{"formula": "Rb2KBr3", "sg": "P-3m1", "xc": "DFT-r2SCAN", "remark": "without LO-TO splitting", "top optical phonon [cm-1]": 136}
{"formula": "Sc2In3AlN6", "sg": "C2/m", "xc": "DFT-PBEsol", "remark": "without LO-TO splitting", "top optical phonon [cm-1]": 622}
{"formula": "NbSiSb", "sg": "P4/nmm", "xc": "DFT-PBEsol", "remark": "without LO-TO splitting", "top optical phonon [cm-1]": 377}
{"formula": "SnMgSeO6", "sg": "P312", "xc": "DFT-r2SCAN", "remark": "without LO-TO splitting", "top optical phonon [cm-1]": 675}
{"formula": "AlB4N4P", "sg": "R3m", "xc": "DFT-r2SCAN", "remark": "without LO-TO splitting", "top optical phonon [cm-1]": 1156}
{"formula": "Mg3NSb", "sg": "Pm-3m", "case": "at 15 GPa", "xc": "DFT-PBEsol", "remark": "without LO-TO splitting", "top optical phonon [cm-1]": 591}
{"formula": "In2Al2N3As", "sg": "Cm", "xc": "PET-MAD-S 1.6 (machine-learned potential)", "remark": "without LO-TO splitting", "top optical phonon [cm-1]": 675}
{"formula": "GaYCaSi", "sg": "Amm2", "xc": "DFT-PBEsol", "remark": "without LO-TO splitting", "top optical phonon [cm-1]": 295}
{"formula": "AuAg2Zr", "sg": "I4/mmm", "xc": "EAM (force field)", "remark": "doubtful: it relaxed to a cell whose proportions differ from the given one's by over 8%; without LO-TO splitting", "top optical phonon [cm-1]": 186}
{"formula": "AuCrSc2C", "sg": "P4/mmm", "case": "P = 4 GPa", "xc": "DFT-PBEsol", "remark": "without LO-TO splitting", "top optical phonon [cm-1]": 725}
{"formula": "CdLi2SiSe2Te2", "sg": "C2", "xc": "DFT-r2SCAN", "remark": "without LO-TO splitting", "top optical phonon [cm-1]": 419}
{"formula": "rubidium hexafluoridobromate(V) (RbBrF6)", "sg": "R-3m", "case": "(10-10)-plane biaxial strain: +3%", "measured": "unstrained RbBrF6 (R-3): highest zone-centre phonon 564 cm⁻¹ (powder, Raman spectroscopy at room temperature)", "xc": "DFT-PBEsol", "remark": "without LO-TO splitting", "top optical phonon [cm-1]": 554}